Calculated properties

Task: estimate the HSE result for HfNbS3Te [P3m1] (-0.75% uniaxial strain along [1-100]) (remark: doubtful).
Answer: DOS near E_F (about ±0.2 eV) 0.330 states/eV per atom

Q: What does r²SCAN give for NiGe [F-43m]?
A: The formation enthalpy is 0.33 eV/atom.

Task: estimate the rVV10 result for Sn3Te4 [R-3m] (+1.5% (0001) biaxial strain).
Answer: volume per atom 34.5 Å³/atom

Q: What does GGA-PBEsol give for PbTi3O7 [P21/m] (ε_[100] = -1%, uniaxial)?
A: The calculated direct gap E_g,dir is 2.378 eV.

Task: estimate the HSE result for Mo8Cr [I4/mmm] (+2% (001) biaxial strain).
Answer: calculated electronic band gap 0.00 eV

Q: What does MACE-MPA-0 (machine-learned potential) give for zinc-blende MnTe (+1.5% (111) biaxial strain)?
A: The volume per atom is 33.6 Å³/atom.
In the lab, unstrained MnTe (P63/mmc) shows a volume of 25.20 Å³/atom (diffraction).

Task: estimate the rVV10 result for InGaSSe [R3m].
Answer: calculated electronic band gap 0.16 eV

Task: estimate the GGA-PBEsol result for V8Ga4BC3 [R3m] (-0.8% (0001) biaxial strain).
Answer: volume per atom 11.7 Å³/atom

Q: What does GGA-PBEsol give for Mn3Pt [Pm-3n] (up-up-down magnetic order)?
A: The magnetic moment per atom is 0.32 Bohr magnetons per atom.

Q: What does HSE give for A15 V3Sn [Pm-3n] (-1.5% biaxial strain in the (111) plane, other dimensions held)?
A: The calculated electronic band gap is 0.00 eV.
Experimentally, unstrained V3Sn (Pm-3n) has a band gap of 0 eV (a metal, no gap).

Task: estimate the PET-OMat-S+D3(BJ) (machine-learned potential) result for C14H4Br10 [P-1].
Answer: volume per atom 17.3 Å³/atom
Measurements on it find a volume of 17.65 Å³/atom (273 K, diffraction).

Task: estimate the MACE-MPA-0 (machine-learned potential) result for Al5P4As [R-3m] (remark: without LO-TO splitting).
Answer: highest Γ-point phonon frequency 288 cm-1